Computed values

Sc3ZnGa2 (space group Cmcm), (041) surface by r²SCAN -> surface energy 1.37 J/m²
orthorhombic ruthenium antimonide (RuSb) (space group Pnma, #62), (111)-oriented surface by r²SCAN+rVV10 -> work function 4.53 eV
BaSr2Au8Sn3 (space group Pnnm) by r²SCAN -> volume 23.7 Å³ per atom
Mg2Si (space group Fm-3m) by r²SCAN -> bulk modulus 58 GPa [experiment: bulk modulus = 55 GPa (Voigt average from measured stiffnesses)]
YVO4 (space group I41/amd) by r²SCAN -> static permittivity 11.2 [experiment: static permittivity = 9.9 (polycrystal, microwave dielectric measurement)]
triclinic Ag2VO6As (space group P-1, #2), (100)-oriented surface by r²SCAN -> surface energy 0.50 J/m²
LiGaSe2 (space group Pna21) by r²SCAN -> volume 23.4 Å³ per atom [experiment: volume = 22.98 Å³/atom (diffraction)]
fergusonite lutetium orthoniobate (space group C2/c, #15) by r²SCAN -> volume 11.9 Å³ per atom
orthorhombic Mg56Si7N48Te (space group F222, #22) by r²SCAN -> energy of formation -0.88 eV per atom
tetragonal copper tetraiodomercurate by r²SCAN -> volume 33.4 Å³ per atom [experiment: volume = 32.45 Å³/atom (diffraction)]
CaHfS3 (space group Pnma) by HSE06 -> calculated band gap 2.32 eV
tetragonal copper magnesium tin telluride (Cu2MgSnTe4) (space group I-42m, #121) by HSE06 -> calculated least direct gap 0.91 eV, calculated band gap with spin-orbit coupling 0.68 eV